First-principles data

BaBi2HfO6 [R32]
functional: GGA-PBEsol
direction-averaged hole mass m_h (harmonic mean): 0.482 m₀

orthorhombic nickel monogermanide [Pnma], +1% equibiaxial strain in (001)
functional: GGA-PBEsol
distance from germanium to the furthest atom in its first coordination sphere: 2.481 Å
strain perpendicular to the (001) plane: -1.276 %

rock-salt germanium monoselenide
functional: GGA-PBEsol
V/N: 21.4 A^3/atom
expt.: GeSe (Pnma): volume = 22.57 Å³/atom (diffraction)

bismuth aluminum oxide BiAlO3 [R3m]
functional: GGA-PBEsol
calculated band-gap energy: 2.46 eV

Ni-Cu-Al compound NiCuAl2 [P-6m2], constrained to the AgCuAl2 lattice
functional: RPBE
calculated band-gap energy: 0.00 eV

Li-Pd-Ga compound LiPdGa2 [Fm-3m], +1.6% equibiaxial strain in (001)
functional: r2SCAN meta-GGA
remark: without LO-TO splitting
highest Γ-point phonon frequency: 357 cm⁻¹

Co-Pd compound Co2Pd [P-3m1], uniaxial strain ∥ [0001]: -1.5%
functional: GGA-PBE
V/N: 12.5 A^3/atom

ZnMgGe2O6 [R3]
functional: PBE+D3(BJ)
V/N: 10.2 A^3/atom

delta-YH2 [Fm-3m]
functional: r2SCAN meta-GGA
remark: without LO-TO splitting
highest Γ-point phonon frequency: 1133 cm⁻¹

La2In [P63/mmc]
functional: MACE-MPA-0 (machine-learned potential)
V/N: 32.5 A^3/atom

Mn2Na2AsSb [P4mm], +2.4% strain along the [110] axis, no transverse cell relaxation
functional: GGA-PBE
magnetic moment: 0.00 μB/atom

rutile titania [P4_2/mnm]
functional: GGA-PBE
lowest optical phonon frequency at Γ (imaginary shown as negative): -101.6 cm⁻¹